Calculations on rutile GeO2 in P42/mnm (at 5 GPa) with GGA-PBE yield a lowest optical phonon at the zone centre (negative if imaginary) of 142.0 cm⁻¹.
With GGA-PBEsol, we obtain for Cr3LiO8 in Pnnm (remark: not the ground state) a lowest optical phonon at the zone centre (negative if imaginary) of 108.9 cm⁻¹.
With GGA-PBE, we obtain for M'-YTaO4 in P2/c (+2% uniaxial strain along [010]) a volume of 12.8 Å³/atom. Experimentally, unstrained YTaO4 (P2/c) has a volume of 12.25 Å³/atom (diffraction).
Calculations on AlGaIn2O6 in R3 with revTPSS yield a computed smallest direct gap of 2.354 eV.
Calculations on TaMg2ScS6 in Fm-3m with DFT-LDA (remark: doubtful: it includes the strain energy of another functional's geometry) yield an energy of formation of -0.94 eV/atom.
With DFT-LDA, we obtain for B2 ruthenium monosilicide a density of 8.856 g/cm³, a mean distance to the nearest neighbour of 2.506 Å, a lattice constant a of 2.893 Å and a shortest distance from Ru to another atom of 2.506 Å. Experiment gives it a density of 8.5 g/cm³ (β, B2) and a = 2.909 Å (CsCl type).
With EAM (force field), we obtain for Al2Cu3Ni2 in R3m (-3% biaxial strain parallel to (0001)) (remark: doubtful: it relaxed to a cell whose proportions differ from the given one's by over 8%) a volume of 12.3 Å³/atom.
With HSE, we obtain for Al5GaSb3As3 in P3m1 a computed smallest direct gap of 0.724 eV.
Calculations on HfPtSi in Pnma (on the lattice of TiPtSi) with r²SCAN yield a computed band gap of 0.00 eV.
With GGA-PBEsol, we obtain for GaCuSSe in Cc a volume of 20.1 Å³/atom.
Calculations on SnHf3O8 in Pmmm with WC (remark: doubtful: it includes the strain energy of another functional's geometry) yield an energy of formation of -2.98 eV/atom.
Calculations on BZO in I4/mcm with GGA-PBEsol (remark: doubtful) yield a longest distance from Ba to its first shell of neighbours of 3.065 Å.
Calculations on PdNiCo10Fe2Mn2 in I4/mmm with GGA-PBEsol yield a volume of 10.8 Å³/atom.
Calculations on P2TeO8 in Pnnm (initially P21/c) with r²SCAN yield a computed smallest direct gap of 0.531 eV.
Calculations on PtNiTe2 in R3m (+1% biaxial strain in the (0001) plane) with PBE+D3(BJ) yield a computed band gap of 0.00 eV.
With GGA-PBEsol, we obtain for Pt2Mn3Mo3 in P-6m2 (+2.4% uniaxial deformation along [1-100]) a density of states within about 0.2 eV of the Fermi level of 0.968 states/eV per atom, an energy relative to the unstrained cell of 6.770 meV/atom and a uniaxial stress, positive in tension of 6.515 GPa.